EAM (force field) run on NiAg (space group P4/mmm) (remark: without LO-TO splitting) finished: top optical phonon = 223 cm⁻¹
GFN1-xTB (tight binding) run on GeSi5C6 (space group P31m) (remark: without LO-TO splitting) finished: top optical phonon = 733 cm⁻¹
PET-MAD-S 1.6 (machine-learned potential) run on Ag3AuCu2Sn2 (space group Pm) (remark: without LO-TO splitting) finished: top optical phonon = 169 cm⁻¹
LDA run on InGaPAs (space group P3m1) (remark: without LO-TO splitting) finished: top optical phonon = 328 cm⁻¹
PET-OMat-S (machine-learned potential) run on Ti2CoAl (space group P4/mmm) (remark: without LO-TO splitting) finished: top optical phonon = 292 cm⁻¹
BLYP run on ZnO (space group F-43m), +3% biaxial strain in the (111) plane (remark: without LO-TO splitting) finished: top optical phonon = 336 cm⁻¹ [expt.: ZnO (P63mc): highest zone-centre phonon 552 cm⁻¹ (the silent B1 mode, at 10 K, by inelastic neutron scattering, on a single crystal)]
GFN1-xTB (tight binding) run on SC16 GaAs, at 1 GPa (remark: without LO-TO splitting) finished: top optical phonon = 234 cm⁻¹ [expt.: GaAs (F-43m) at ambient pressure: highest zone-centre phonon 269.1 cm⁻¹ (polycrystal, 295 K, micro-Raman)]
GGA-PBEsol run on Ti4AlN3 MAX phase, +1% biaxial strain in the (0001) plane (remark: without LO-TO splitting) finished: top optical phonon = 613 cm⁻¹ [expt.: unstrained Ti4AlN3 (P63/mmc): highest zone-centre phonon 596 cm⁻¹ (highest Raman-active mode, E1g, Raman spectroscopy)]
GGA-PBE run on zincblende GeC (space group F-43m), +2.4% uniaxial strain along [111] (remark: without LO-TO splitting) finished: top optical phonon = 642 cm⁻¹
CHGNet 0.3.0 (machine-learned potential) run on Sc2SeTe2, sheet (remark: without LO-TO splitting) finished: top optical phonon = 208 cm⁻¹
GGA-PBE run on cubic ZrO2 (space group Fm-3m) (remark: without LO-TO splitting) finished: top optical phonon = 546 cm⁻¹ [expt.: ZrO2 (monoclinic, P21/c): highest zone-centre phonon 757 cm⁻¹ (highest Raman-active mode, Raman spectroscopy)]
MACE-MPA-0 (machine-learned potential) run on cubic Laves phase YIr2, -1.5% biaxial strain in the (001) plane, other dimensions held (remark: without LO-TO splitting) finished: top optical phonon = 238 cm⁻¹
PET-OMAD-S (machine-learned potential) run on SrHfB4C4 (space group P4/m) (remark: without LO-TO splitting) finished: top optical phonon = 1354 cm⁻¹
PET-OMat-S (machine-learned potential) run on ordered Nb0.25Ta0.75Si (space group Pmmm) (remark: without LO-TO splitting) finished: top optical phonon = 376 cm⁻¹
GGA-PBEsol run on CuSn4 (space group Ccce) (remark: without LO-TO splitting) finished: top optical phonon = 159 cm⁻¹
MACE-MPA-0 (machine-learned potential) run on TaZrSi2 (space group Pmc21) (remark: without LO-TO splitting) finished: top optical phonon = 402 cm⁻¹